S (#154) was studied in rev-vdW-DF2 (remark: doubtful: it relaxed to a cell whose proportions differ from the given one's by over 8%), where its volume per atom equals 24 A^3/atom. Experiment gives S (Fddd) a volume of 26.15 Å³/atom (293 K, diffraction).